Simulation summary

formula & symmetry & case & method & volume [Å³/atom] & experimental value \\
\hline
Pt$_{2}$Al$_{3}$ & P$\bar{3}$m1 & pressure: 15 GPa & MEAM (force field) & 15.1 & - \\
TiNbCGe & R3m & - & MS2 & 13.8 & - \\
Ba$_{3}$SnTa$_{2}$O$_{9}$ & P6$_{3}$/mmc & - & MACE-MPA-0 (machine-learned potential) & 17.0 & - \\
SnGe & I$\bar{4}$m2 & biaxial ε$_{∥}$ = -1%, (110) plane & PBE & 23.4 & - \\
ScCu$_{3}$Se$_{3}$ & R$\bar{3}$ & biaxial ε$_{∥}$ = +1.5%, (0001) plane & r2SCAN & 18.9 & - \\
Ta$_{2}$RuN$_{3}$ & P$\bar{6}$2m & - & PBEsol & 10.9 & - \\
SnSi$_{11}$ & Pmm2 & - & r2SCAN & 21.1 & - \\
Sr2HfRuO6 & #124 & biaxial ε_∥ = +2.4%, (001) plane & MACE-MPA-0 (machine-learned potential) & 13.7 & - \\
paramelaconite (Cu$_{4}$O$_{3}$) & - & biaxial ε$_{∥}$ = -4.5%, (001) plane & PBE & 11.9 & unstrained Cu4O3 (I41/amd): volume 12.09 Å³/atom (diffraction) \\
LaBiAl$_{2}$O$_{6}$ & I$\bar{4}$2m & biaxial ε$_{∥}$ = +3.6%, (001) plane & r2SCAN & 11.3 & - \\
AlN & P63/mmc & +0.75% uniaxial strain along [11-20] & PBEsol+D3 & 8.5 & unstrained AlN (P63mc): volume 10.43 Å³/atom (diffraction) \\
SnGeS$_{2}$ & P4/mmm & - & PET-OMAD-S (machine-learned potential) & 21.4 & - \\
beta-cobalt metal & - & in the ferromagnetic phase & SCAN & 10.8 & Co (Fm-3m): volume 11.13 Å³/atom (291 K, diffraction) \\
sodium iodide & Fm$\bar{3}$m & - & PET-OMAD-S (machine-learned potential) & 32.9 & volume 33.90 Å³/atom (diffraction) \\
gold & - & - & LDA & 16.9 & volume 16.96 Å³/atom (diffraction) \\
In$_{5}$N$_{2}$P$_{2}$As & I$\bar{4}$m2 & biaxial ε$_{∥}$ = -2%, (001) plane & PET-OMAD-S (machine-learned potential) & 21.2 & - \\